formula  symmetry  case  theory  remark  result  experimental value
AlGeP  P3m1  -  HISS+SOC  -  calculated E_gap 1.44 eV  -
CoTa2P  Amm2  -  SevenNet-0 (machine-learned potential)  doubtful: it relaxed to a cell whose proportions differ from the given one's by over 8%  formation energy per atom -0.65 eV atom⁻¹  -
AlGa2ScN4  P-4m2  -3% (110) biaxial strain  r2SCAN  -  unit-cell parameter a 3.238 Å; c 8.851 Å; density 4.795 g/cm^3; average nearest-neighbour interatomic distance 1.942 Å; shortest center-to-vertex distance in the N coordination polyhedron 1.891 Å; longest center-to-vertex distance in the N coordination polyhedron 2.054 Å  -
HgCu2GeSTe2Se  Cm  cell parameters taken from Cu2HgSiSTe2Se  HSE06  doubtful  calculated E_gap 0.56 eV  -
Hg2Cd2SeTe3  P3m1  -  r2SCAN  -  lowest optical phonon frequency at Γ (imaginary shown as negative) 19.07 cm^-1; κ_lat ⊥ c at 300 K 0.944 W/mK  -
CdNa2STe  P3m1  under +1.12% shear between [1-100] and [0001]  r2SCAN  without LO-TO splitting  highest-frequency Γ mode without LO–TO splitting 253 cm^-1  -
ordered Sn0.625Si0.125Ge0.25  Cm  -  PBEsol  -  formation energy per atom 0.08 eV atom⁻¹  -
CuCdSb2  Amm2  cell parameters taken from AuCuSb2  MS-PBEl  -  density of electronic states g(E) within roughly 0.2 eV on either side of the Fermi level 0.312 states/eV per atom; mean Fermi speed 10.84 10⁵ m/s  -
Mo6NbW  Amm2  -  r2SCAN  -  density 11.11 g/cm^3; average nearest-neighbour interatomic distance 2.738 Å; unit-cell parameter a 4.478 Å; b-axis length 6.334 Å; c 8.981 Å; average distance from the W site to its 8 nearest neighbors 2.746 Å  -
InAl2P3  P6322  -2.4% (10-10) biaxial strain  GFN1-xTB (tight binding)  without LO-TO splitting  highest-frequency Γ mode without LO–TO splitting 324 cm^-1  -
Ga2Ni3W  P4/mmm  -  HSE06  -  calculated E_gap 0.00 eV  -
CrLi2OCl5  Cm  -  PBEsol  -  Debye temperature derived from elastic moduli 206.2 K  -
anti-ReO3 tricopper nitride  -  +2.25% (001) biaxial strain  PBEsol+D3(BJ)  without LO-TO splitting  highest-frequency Γ mode without LO–TO splitting 774 cm^-1  Cu3N (cubic anti-ReO3, Pm-3m): highest zone-centre phonon = 629.1 cm⁻¹ (film, FTIR reflectivity and transmissivity)
LiTaOsPb  F-43m  -  WC  -  lowest optical phonon frequency at Γ (imaginary shown as negative) 131.6 cm^-1  -
diarsenic triselenide  P-3m1  +0.8% (0001) biaxial strain  rev-vdW-DF2  -  strain energy Es 1.087 meV atom⁻¹; average in-plane stress (tensile positive) 0.893 GPa  -
InSbS3  Cmc21  +1.2% [010] uniaxial strain  r²SCAN+D3(BJ)  -  lowest optical phonon frequency at Γ (imaginary shown as negative) 29.02 cm^-1  -
CdGeTeO6  P312  -  DD-RSH-CAM  -  calculated E_gap 5.54 eV  -
Ga2In4As3Sb3  P3m1  -0.5% [1-100] uniaxial strain  PBEsol  -  V/N 29.4 Å^3/atom  -
Pt3SrP  P4mm  -  LDA  -  formation energy per atom -0.87 eV atom⁻¹  -
Cd2YPO6  R-3  -  PBEsol  -  average electron effective mass 0.33 m0  -
Al2NP  P-4m2  -2.4% [100] uniaxial strain  TASK  doubtful: the average over energy may be far from the value at the Fermi level itself, and can even change the other way  density of electronic states g(E) within roughly 0.2 eV on either side of the Fermi level 0.061 states/eV per atom  -
AlAg2Ca2  Immm  -  PBEsol  -  bulk elastic modulus 54 GPa  -
ordered NaCl0.5I0.5  I-42d  -  r2SCAN  -  V/N 36.1 Å^3/atom  -
IrPtGe  F-43m  -  vdW-DF-cx  doubtful: it includes the strain energy of another functional's geometry  formation energy per atom -0.09 eV atom⁻¹  -
RhNaSe2  R3m  -  HSE06  -  calculated E_gap 1.57 eV  -
CaReF6  R-3m  on the lattice of SrReF6  r2SCAN  -  largest atomic spin magnetic moment 1.816 μ_B  -
AgPdTi2  Fm-3m  -  PBEsol+SOC  -  total magnetic moment per atom 0.26 Bohr magnetons per atom  -
molybdenum diarsenide  C2/m  starting from the C2 structure  vdW-DF-C09  -  density of electronic states g(E) within roughly 0.2 eV on either side of the Fermi level 0.369 states/eV per atom  -
Cu2Ni  I4/mmm  cell parameters taken from PdCu2  PBEsol  -  density of electronic states g(E) within roughly 0.2 eV on either side of the Fermi level 0.600 states/eV per atom; mean Fermi speed 4.155 10⁵ m/s; polarization-averaged intraband plasma energy 5.240 eV; Drude ħω_p (ab-plane component) 5.113 eV; c-axis Drude plasma frequency 5.484 eV; orientation-averaged ρλ product 9.512 10⁻¹⁶ Ω m²  -
molybdic anhydride-II  -  +1.5% [001] uniaxial strain  r²SCAN+rVV10  without LO-TO splitting  highest-frequency Γ mode without LO–TO splitting 1050 cm^-1  unstrained MoO3 (Pnma): highest zone-centre phonon = 1004 cm⁻¹ (298 K, b_u Mo-O1 stretch, infrared spectroscopy)
Al2AuPt  Fm-3m  -  PET-OMAD-S (machine-learned potential)  -  formation energy per atom -0.61 eV atom⁻¹  -
Hg2CdS2Se  Cmc21  -  Stillinger-Weber (force field)  -  lowest optical phonon frequency at Γ (imaginary shown as negative) 59.59 cm^-1  -